Computed values

Compound, Space group, Case, Method, Result, measured
TaRuIrCo, #47, P = 7.5 GPa, vdW-DF-cx, density of states within about 0.2 eV of the Fermi energy 0.816 states/eV per atom; mean Fermi velocity ⟨vF⟩ 4.112 10⁵ m/s, -
TiTaAl6, #12, -, r2SCAN meta-GGA, density of states within about 0.2 eV of the Fermi energy 0.300 states/eV per atom, -
PdNiTe4, P2/m, -1.5% biaxial strain in the (001) plane, vdW-DF-C09, density of states within about 0.2 eV of the Fermi energy 0.492 states/eV per atom; total energy per atom referenced to zero strain 3.162 meV per atom; average of the two in-plane principal stresses (tension taken as positive) -1.623 GPa, -
NiCu4, R-3m, +2.4% uniaxial strain along [0001], DFT (PBEsol), density of states within about 0.2 eV of the Fermi energy 0.475 states/eV per atom; total energy per atom referenced to zero strain 4.370 meV per atom, -
BaMn2Bi2, #139, using the BaMn2Sb2 cell parameters, DFT (PBEsol), density of states within about 0.2 eV of the Fermi energy 0.875 states/eV per atom; spin polarization around the Fermi energy -47.91 %; maximum site-projected spin moment 3.426 μB, "unstrained BaMn2Bi2 (ThCr2Si2-type, I4/mmm): ordered moment 3.83 μB (single crystal, for Mn, 4 K, single-crystal neutron diffraction)"
TaTiN, P4/nmm, -, r2SCAN meta-GGA, density of states within about 0.2 eV of the Fermi energy 0.829 states/eV per atom, -
WReTe4, P-6m2, at 1.5 GPa, r2SCAN meta-GGA, density of states within about 0.2 eV of the Fermi energy 0.491 states/eV per atom, -
La2FeVO6, #123, -, DFT (PBE), density of states within about 0.2 eV of the Fermi energy 0.421 states/eV per atom; spin polarization around the Fermi energy 9.09 %; maximum site-projected spin moment 2.714 μB, -